Computed values

## FeRuCuAl3 (I4/mmm)
DFT (r2SCAN) results
volume: 12.6 A^3/atom

## Ag3SeO4F (P-43m)
DFT-PBEsol results
Hill shear modulus: 3.20 GPa
Young's modulus (Voigt–Reuss–Hill average): 9.46 GPa
elastic stiffness constant C11: 76.63 GPa
elastic stiffness constant C12: 71.77 GPa
elastic stiffness constant C44: 3.85 GPa
ν (Hill average): 0.478

## MgSnO2 (I4mm)
HSE06+D3 results
computed VBM–CBM gap: 2.97 eV

## RuNi2Al3 (P-3m1)
SevenNet-l3i5 (machine-learned potential) results
formation enthalpy: -0.71 eV per atom

## Ta2WMoAs4 (Amm2)
DFT-PBEsol results
remark: without LO-TO splitting
highest optical phonon frequency at Γ: 287 cm^-1

## ruthenium monosilicide (C2/m)
DFT (LDA) results
D(E) averaged from about 0.2 eV below to about 0.2 eV above EF: 0.971 states/eV per atom
average band velocity magnitude at EF: 2.996 10⁵ m/s

## Na2TlBiIBr5 (P1)
PET-OMat-S (machine-learned potential) results
vt (polycrystal): 1.031 km s⁻¹
Debye temperature ΘD from the average sound velocity: 103.5 K

## Sc2HfCu (P4/mmm)
DFT-PBEsol results
D(E) averaged from about 0.2 eV below to about 0.2 eV above EF: 1.018 states/eV per atom
average band velocity magnitude at EF: 2.798 10⁵ m/s
Hill shear modulus: 43.90 GPa
Young's modulus (Voigt–Reuss–Hill average): 112.7 GPa
elastic stiffness constant C11: 152.9 GPa
elastic stiffness constant C12: 44.59 GPa

## CdAlPS (R3m)
DFT-PBEsol results
static εr: 10.1

## Pb3CdTe4 (C2/m)
DFT-PBEsol results
formation enthalpy: -0.34 eV per atom

## FeRhPt4 (Amm2), fixed FeRhNi4 cell
DFT (LDA) results
net magnetization: 0.53 μB per atom

## BaRhIrGa2 (I-4m2)
DFT (LDA) results
D(E) averaged from about 0.2 eV below to about 0.2 eV above EF: 0.297 states/eV per atom

## beta-antimony tetroxide
r2SCAN+SOC results
volume: 12.9 A^3/atom
experiment: volume = 12.66 Å³/atom (diffraction)

## ordered Rb0.5Li0.5Cl (P4/nmm)
DFT (LDA) results
lowest zone-centre optic mode frequency (negative when imaginary): 40.66 cm^-1

## cubic potassium tantalate, uniaxial [111] strain of -1%
PET-OMAD-S (machine-learned potential) results
elastic strain energy: 0.955 meV/atom
uniaxial normal stress (compression negative): -2.421 GPa

## BaAl2GaSi (I4mm)
hybrid DFT (HSE06) results
B0: 59 GPa

## BaSrBi2B2S8 (Cm)
hybrid DFT (HSE06) results
computed VBM–CBM gap: 2.63 eV

## Y2Cu6B (Fm-3m)
DFT (r2SCAN) results
volume: 14.8 A^3/atom

## ScAs3Se4Te2 (Cm)
rVV10 results
computed minimum vertical band gap: 0.282 eV

## HfRhIrSn (F-43m)
HISS results
lowest zone-centre optic mode frequency (negative when imaginary): 28.92 cm^-1

## GeHgSeTe (P-6m2)
r2SCAN+rVV10 results
volume: 34.2 A^3/atom

## MgLaScCd (F-43m), uniaxial [100] strain of +1%
DFT (r2SCAN) results
remark: without LO-TO splitting
highest optical phonon frequency at Γ: 213 cm^-1

## Hf3NbN3 (R3m)
SevenNet-0 (machine-learned potential) results
Hill shear modulus: 52.08 GPa
Young's modulus (Voigt–Reuss–Hill average): 143.8 GPa
elastic stiffness constant C11: 270.4 GPa
elastic stiffness constant C12: 168.0 GPa
elastic stiffness constant C13: 167.7 GPa
elastic stiffness constant C33: 266.8 GPa

## BaSn2Te3 (P-3m1)
DFT (r2SCAN) results
computed minimum vertical band gap: 0.974 eV

## Ag2ZnGeSe4 (I-42m)
DFT-PBEsol results
remark: without LO-TO splitting
highest optical phonon frequency at Γ: 264 cm^-1

## ordered In0.5Al0.5N (P3m1), uniaxial [1-100] strain of +0.8%
DFT-PBEsol results
remark: without LO-TO splitting
highest optical phonon frequency at Γ: 704 cm^-1

## magnesium molybdate (I4_1/a)
DFT-PBEsol results
volume: 10.8 A^3/atom
experiment: MgMoO4 (C2/m): volume = 13.23 Å³/atom (293 K, diffraction)

## ordered Sn0.625Ge0.375 (P1)
HISS+SOC results
computed VBM–CBM gap: 0.00 eV

## ScNiCu (Imma)
DFT-PBEsol results
B0: 141 GPa

## LuNbN2 (P6_3/mmc)
TPSS results
remark: doubtful: it includes the strain energy of another functional's geometry
formation enthalpy: -1.66 eV per atom

## KAuO2 (Cmcm), +0.75% biaxial strain in the (001) plane
optPBE-vdW results
computed VBM–CBM gap: 1.35 eV

## Hf3Nb5Ru4 (I4/mmm)
DFT (LDA) results
D(E) averaged from about 0.4 eV below to about 0.4 eV above EF: 0.842 states/eV per atom